Computed values

Formula & Space group & System & Theory & Remark & Result & observed \\
\hline
Sr2RuFeO6 & C2/m & - & r2SCAN & - & density of states within about 0.2 eV of the Fermi level 0.202 states/eV per atom; spin polarisation near the Fermi level 21.95 %; largest spin moment on one atom 3.811 μB & - \\
Pd3Cu2In2 & R-3m, rhombohedral & +1% biaxial (0001) strain at constant perpendicular cell length & PBEsol & - & density of states within about 0.2 eV of the Fermi level 0.365 states/eV per atom; energy relative to the unstrained cell 3.105 meV/atom; mean in-plane stress, positive in tension 3.120 GPa & - \\
In3AuAl3Ge2 & P-62m, hexagonal & - & rev-vdW-DF2 & doubtful & density of states within about 0.2 eV of the Fermi level 0.372 states/eV per atom & - \\
MgZnSiAl2 & I4mm, tetragonal & under uniaxial strain of +2% in the [110] direction & PBEsol & - & density of states within about 0.2 eV of the Fermi level 0.325 states/eV per atom; energy relative to the unstrained cell 1.421 meV/atom; uniaxial stress, positive in tension 1.395 GPa & - \\
Cr4CoNiB4 & Pmmm, orthorhombic & -2% biaxial strain parallel to (100) & OFR2 & - & density of states within about 0.2 eV of the Fermi level 0.675 states/eV per atom & - \\
GdAu2Li & Fm-3m, cubic & - & TASK & - & density of states within about 0.2 eV of the Fermi level 0.462 states/eV per atom; mean Fermi velocity 6.867 10⁵ m/s; spin polarisation near the Fermi level 22.18 %; largest spin moment on one atom 6.992 μB & - \\
Sr2IrRhZn4 & Amm2, orthorhombic & +1.12% shear deformation between [001] and [100] & r²SCAN+SOC & - & density of states within about 0.2 eV of the Fermi level 0.499 states/eV per atom & - \\
Ni3Zn & I4/mmm, tetragonal & - & PBEsol & doubtful: the average over energy may be far from the value at the Fermi level itself, and can even change the other way & density of states within about 0.2 eV of the Fermi level 1.211 states/eV per atom & - \\
TaNi6Ga & P4/mmm, tetragonal & - & r²SCAN-L & - & density of states within about 0.2 eV of the Fermi level 0.236 states/eV per atom & - \\
W6IrRh & Pm-3, cubic & - & PBEsol & - & density of states within about 0.2 eV of the Fermi level 1.004 states/eV per atom; shear modulus (Hill average) 134.7 GPa; Young's modulus (Hill average) 355.4 GPa; elastic constant C11 628.9 GPa; elastic constant C12 175.6 GPa; elastic constant C44 93.82 GPa & - \\
Ti5Pb & Cmmm, orthorhombic & -0.5% biaxial strain parallel to (001) & PBEsol & - & density of states within about 0.2 eV of the Fermi level 1.278 states/eV per atom; energy relative to the unstrained cell 0.431 meV/atom; mean in-plane stress, positive in tension -0.533 GPa & - \\
Fe2Sb3 & R-3c, rhombohedral & +1.5% biaxial (0001) strain at constant perpendicular cell length & PBEsol & - & density of states within about 0.2 eV of the Fermi level 0.768 states/eV per atom; spin polarisation near the Fermi level -26.31 %; largest spin moment on one atom 0.606 μB; magnetocrystalline anisotropy (positive for an easy axis) 0.036 meV/atom; magnetocrystalline anisotropy per volume (positive for an easy axis) 0.297 MJ/m³; orbital moment of the most magnetic element 0.034 μB & - \\
TaCo & Pm-3m & - & LDA & not the ground state & density of states within about 0.2 eV of the Fermi level 1.443 states/eV per atom; mean Fermi velocity 3.741 10⁵ m/s; largest spin moment on one atom 0.000 μB & - \\
Mn4PtPd2Ni3 & P4mm, tetragonal & - & BLYP & - & density of states within about 0.2 eV of the Fermi level 0.834 states/eV per atom; spin polarisation near the Fermi level -15.43 %; largest spin moment on one atom 3.627 μB & - \\
CaY2Pt3 & P4/mmm, tetragonal & lattice parameters set to CaSc2Pt3 values & PBEsol & - & density of states within about 0.2 eV of the Fermi level 0.426 states/eV per atom & - \\
Au5Al & P4/mmm & +1.6% biaxial strain in the (001) plane & optB88-vdW & - & density of states within about 0.2 eV of the Fermi level 0.330 states/eV per atom; mean in-plane stress, positive in tension 1.493 GPa & - \\
SbSeO & I4/mmm, tetragonal & lattice parameters set to SbSO values & HSE06 & - & density of states within about 0.2 eV of the Fermi level 0.056 states/eV per atom & - \\
YRu3Ni2 & P6/mmm, hexagonal & - & PBEsol & doubtful & density of states within about 0.2 eV of the Fermi level 1.057 states/eV per atom & - \\
Pd2Ge & P6_3/mmc, hexagonal & - & SCAN+rVV10 & - & density of states within about 0.2 eV of the Fermi level 0.478 states/eV per atom & - \\
LiMgIr4Sn4 & Pmm2 & - & BLYP & - & density of states within about 0.2 eV of the Fermi level 0.428 states/eV per atom & - \\
Zr2NbFe2 & Immm & - & r2SCAN & - & density of states within about 0.2 eV of the Fermi level 0.918 states/eV per atom & - \\
EuPtGe3 & I4mm, tetragonal & +0.75% shear deformation between [100] and [001] & r2SCAN & - & density of states within about 0.2 eV of the Fermi level 0.561 states/eV per atom; spin polarisation near the Fermi level 45.71 %; largest spin moment on one atom 6.469 μB & - \\
Mg2ScAs2 & P-3m1, trigonal & -1% biaxial strain parallel to (10-10) & r²SCAN+D3(BJ) & - & density of states within about 0.2 eV of the Fermi level 0.434 states/eV per atom; energy relative to the unstrained cell 1.577 meV/atom; mean in-plane stress, positive in tension -1.298 GPa & - \\
Zr5In2Sn & I4/mmm, tetragonal & - & vdW-DF-cx & - & density of states within about 0.2 eV of the Fermi level 0.896 states/eV per atom & - \\
NaCl-type gallium monotelluride & - & uniaxial ε_[001] = +1.5%, ε⊥ = 0 & PBEsol & - & density of states within about 0.2 eV of the Fermi level 0.401 states/eV per atom; mean Fermi velocity 11.36 10⁵ m/s; energy relative to the unstrained cell 1.223 meV/atom; uniaxial stress, positive in tension 1.300 GPa & - \\
Mg2Hf2Mn & I4/mmm, tetragonal & - & PBEsol & doubtful & density of states within about 0.2 eV of the Fermi level 0.622 states/eV per atom & - \\
SnTiH6 & Fm-3m, cubic & - & r2SCAN & - & density of states within about 0.2 eV of the Fermi level 0.804 states/eV per atom; spin polarisation near the Fermi level 98.72 %; largest spin moment on one atom 1.468 μB & - \\
Sr2MnMoO6 & I4/m, tetragonal & - & vdW-DF-cx & doubtful & density of states within about 0.2 eV of the Fermi level 0.314 states/eV per atom; spin polarisation near the Fermi level -38.87 %; largest spin moment on one atom 2.250 μB & Sr2MnMoO6 (P21/c): ordered moment 4.17 μB (for Mn, 1.8 K, neutron powder diffraction) \\
Lu3PdNi2 & P4/mmm, tetragonal & -2% biaxial strain parallel to (100) & MS0 & - & density of states within about 0.2 eV of the Fermi level 0.584 states/eV per atom & - \\
ordered Zn0.5Hg0.5S0.5Se0.5 & P2/m, monoclinic & - & rSCAN & - & density of states within about 0.2 eV of the Fermi level 0.259 states/eV per atom & - \\
Sr2TaO4 & I4/mmm, tetragonal & - & WC & - & density of states within about 0.2 eV of the Fermi level 0.369 states/eV per atom & - \\
CuAlOTe & P4/nmm, tetragonal & - & PBEsol & - & density of states within about 0.2 eV of the Fermi level 0.410 states/eV per atom & - \\